DFT results

Task: estimate the HSE06 result for rock-salt RbF (Fm-3m) (on the r2SCAN structure).
Answer: calculated energy gap 7.63 eV
In the lab, it shows a band gap of 10.0 eV (approximate value).

Q: What does r2SCANh give for Mg₄₈Si₃₄O₈₅(OH)₆₂ (Pm)?
A: The calculated minimum vertical gap between the valence and conduction bands is 6.08 eV.

Task: estimate the PBE0 result for lanthanum(III) phosphate (P2₁/c).
Answer: cell volume per atom 12.9 Å3/atom
Experiment gives LaPO4 (P21/c) a volume of 12.66 Å³/atom (diffraction).

Q: What does revPBE give for C54-titanium disilicide?
A: The C33 is 386 GPa, the C44 is 69.9 GPa and the C66 is 110 GPa.

Q: What does PBEsol give for orthorhombic gadolinium scandium oxide?
A: The cell volume per atom is 12.3 Å3/atom.
In experiments on it, the volume is 12.47 Å³/atom (diffraction).

Task: estimate the HSE06 result for akimotoite (magnesium metasilicate) (R3̄).
Answer: E_f -2.83 eV/atom
As measured, it has a formation enthalpy of -1509 kJ/mol, or -3.128 eV/atom (akimotoite, 298 K).

Task: estimate the optB86b-vdW result for chromic sulphate (R3̄).
Answer: cell volume per atom 12.3 Å3/atom
When it is measured, the volume is 12.30 Å³/atom (diffraction).

Q: What does BLYP give for barium zinc diphosphate (P1̄) (remark: of the electrons alone, at long wavelengths)?
A: The refractive index (RI) is 1.68 and the n_max − n_min is 0.0638.

Q: What does r2SCAN give for B4 zinc monoxide (remark: the highest polar mode's)?
A: The TO phonon frequency at Γ is 399 cm-1.
When it is measured, the zone-centre TO phonon is 380 cm⁻¹ (wurtzite, A1, bulk sample, Raman spectroscopy).

Task: estimate the PBE+U result for ErBiW₂O₉ (Pnma).
Answer: length of lattice vector a 32.497 Å, unit-cell parameter b 5.711 Å and lattice parameter c 3.926 Å
Measurements on it find a = 32.112, b = 5.64, c = 3.958 Å (293 K, diffraction, on the paper's own axes).

Task: estimate the PBE+U result for potassium orthotungstate (C2/m).
Answer: length of lattice vector a 12.566 Å, unit-cell parameter b 6.277 Å, lattice parameter c 7.683 Å and beta 116.27 deg
When it is measured, a = 12.39, b = 6.105, c = 7.56 Å (crystal structure determination, on the paper's own axes).

Q: What does rev-vdW-DF2 give for pseudo-hollandite TlCr₅Se₈?
A: The cell volume per atom is 20.4 Å3/atom.
Experimentally, TlCr5Se8 (C2/m) has a volume of 20.76 Å³/atom (diffraction).

Q: What does revPBE+D3 give for bertrandite (Be₄Si₂O₇(OH)₂)?
A: The length of lattice vector a is 8.663 Å, the unit-cell parameter b is 15.037 Å and the lattice parameter c is 4.557 Å.
In experiments on Be4Si2O7(OH)2 (Cmc21), a = 8.713, b = 15.268, c = 4.568 Å (diffraction, on the paper's own axes).

Task: estimate the LDA result for scheelite-type barium molybdate(VI).
Answer: highest zone-centre mode frequency (LO/TO splitting included) 915 cm-1

Q: What does rev-vdW-DF2 give for potassium monoferrite (Pbca)?
A: The spin moment at the Fe site is 3.16 μ_B.
Measurements on KFeO2 (Pbca) find an ordered moment of 3.91 μB (for Fe, neutron powder diffraction).

Q: What does r2SCANh give for tetragonal silver gallium disulfide?
A: The highest zone-centre mode frequency (LO/TO splitting included) is 397 cm-1.